Crystal, Space group, System, Method, Remark, Result, experiment
hexagonal CoRu₂, P6₃/mmc, -, PBEsol, without LO-TO splitting, top optical phonon 291 cm⁻¹, -
tetragonal POCl, P4/nmm, -, BLYP+D3, doubtful, hole mass (harmonic mean over directions) 0.901 m_e, -
hexagonal In₂O₃, P6₃/mmc, -, RPA@r2SCAN, -, energy of formation -1.77 eV per atom, "In2O3 (Ia-3): formation enthalpy -221.3 kcal/mol, or -1.919 eV/atom (298 K)"
triclinic BiSc₂Sb₅S₁₂, P1, -, LDA, doubtful, hole mass (harmonic mean over directions) 0.592 m_e, -
rhombohedral YLi₂RbCl₆, R3̄, at 4 GPa, r2SCAN, -, static permittivity 6.5, -
C11b Cr2Al, I4/mmm, -0.8% biaxial strain in the (110) plane, PBEsol, -, volume 12.1 Å³ per atom, -
rhombohedral Al₂In₃N₃P₂, R3m, -, PET-OMat-S (machine-learned potential), -, bulk modulus 94 GPa, -
AlGeP, R3m, -, SCAN+rVV10, -, energy of formation -0.42 eV per atom, -
orthorhombic Cd₇S₃Te₄, Imm2, -, MACE-MPA-0 (machine-learned potential), -, bulk modulus 39 GPa, -
trigonal Hg₄STe₃, P3m1, -, MS1, -, volume 32.6 Å³ per atom, -
tetragonal PbSnBe₂P₄, I4̄, -, PET-OMAD-S (machine-learned potential), -, bulk modulus 72 GPa, -
monoclinic VHfCa₂Sb₄, P2/m, -, r2SCAN, -, net moment 0.22 μB per atom, -
Al4Se3Po2, C2/m, -, PET-MAD-S 1.6 (machine-learned potential), without LO-TO splitting, top optical phonon 314 cm⁻¹, -
HfTiSn2C4, P3m1, "-3% biaxial strain in the (11-20) plane, other dimensions held", LDA, -, calculated band gap 1.05 eV, -
tetragonal Ga₅AlCo₄Pt₂, I4/mmm, -, PBEsol, -, density of states within about 0.4 eV of the Fermi level 0.409 states/eV per atom, -
3R-AlCuO₂, -, -3% biaxial strain in the (11-20) plane, HSE06, -, calculated smallest direct gap 3.906 eV, -
monoclinic Zn₂AgCuRb₂Se₄, C2/m, -, r2SCAN, without LO-TO splitting, top optical phonon 311 cm⁻¹, -
cubic Cu₂CdMg, Fm3̄m, -, LDA, -, volume 14.5 Å³ per atom, -
orthorhombic B₅N₃PAs, Imm2, +1.5% biaxial strain in the (100) plane, B3PW91, -, calculated band gap 1.78 eV, -
monoclinic C₂F₆S, P2₁/m, -, r2SCAN+D3(BJ), without LO-TO splitting, top optical phonon 1822 cm⁻¹, -
MnN, I4/mmm, -, PBEsol, -, lattice constant a 2.901 Å; lattice constant c 4.039 Å; density 6.734 g/cm³; mean distance to the nearest neighbour 2.019 Å, "a = 2.994, c = 4.175 Å (synchrotron powder X-ray diffraction)"
RbKPdBr4, Pmmm, at 1.5 GPa, vdW-DF2, -, volume 33.4 Å³ per atom, -
hexagonal BiInO₂, P6₃/mmc, -1.2% biaxial strain in the (11-20) plane, LDA (VWN), -, density of states within about 0.2 eV of the Fermi level 0.146 states/eV per atom, -
trigonal TiWC₂, P31m, -, rev-vdW-DF2, -, calculated band gap 0.00 eV, -